Computed values

HSE03 predicts that AlLa$_2$O$_6$Sc in #146 has a theoretical bandgap energy of 5.19 eV.
r2SCAN meta-GGA predicts that Al$_2$GaO$_6$Sc in #146 has a theoretical bandgap energy of 5.25 eV.
r²SCAN+D3(BJ) gives ordered HgCl$_{0.5}$I$_{0.5}$ in #107 (uniaxially strained by +3% along [110]) a theoretical bandgap energy of 2.14 eV.
r²SCAN+D4 predicts that Ga2Al2Se3S in P3m1 (at 6 GPa) has a theoretical bandgap energy of 0.94 eV.
WC gives Sn3GeSi2N8 in C2 (-0.8% uniaxial strain along [010]) a theoretical bandgap energy of 0.83 eV.
rVV10 predicts that AsB$_2$Ga$_2$N$_3$ in #25 (under 2 GPa) has a theoretical bandgap energy of 0.70 eV.
DFT (PBEsol) gives AlAs$_3$In$_2$ in #9 (biaxial ε$_∥$ = -2%, (010) plane) a theoretical bandgap energy of 0.37 eV.
DFT (PBEsol) gives SnGeN2 in R3m a theoretical bandgap energy of 0.86 eV.
DFT-LDA gives O$_2$Si in #33 a theoretical bandgap energy of 5.67 eV. As measured, O2Si (P3121) has a band gap of 8.6 eV (XPS valence edge plus core-level electron energy loss onset).
HSE06@PBE gives Bi$_5$SbSe$_4$Te$_5$ in #8 ((001)-plane biaxial strain: +2.4%, cell clamped out of plane) a theoretical bandgap energy of 0.32 eV.
HSEsol gives AlLaO$_3$ in #156 a theoretical bandgap energy of 3.42 eV. Experimentally, AlLaO3 (amorphous) has a band gap of 5.6 eV.
DFT (PBEsol) predicts that Cl$_4$Li$_2$Mn in #69 ((001)-plane biaxial strain: +3%, cell clamped out of plane) has a theoretical bandgap energy of 2.46 eV.
DFT (PBEsol) gives BiLiSe$_6$Zr$_2$ in #25 (under 1 GPa) a theoretical bandgap energy of 0.31 eV.
rev-vdW-DF2 predicts that CdO$_2$Sn in #99 (in the PbSnO$_2$ lattice) has a theoretical bandgap energy of 0.58 eV.
HSE06@PBE gives cubic As$_2$O$_3$ a theoretical bandgap energy of 5.37 eV. Experiment gives it a band gap of 4.0 eV (senarmontite type).
HSE06@PBE gives ordered Sn$_{0.25}$Ge$_{0.5}$Si$_{0.25}$O$_2$ in #35 a theoretical bandgap energy of 3.62 eV.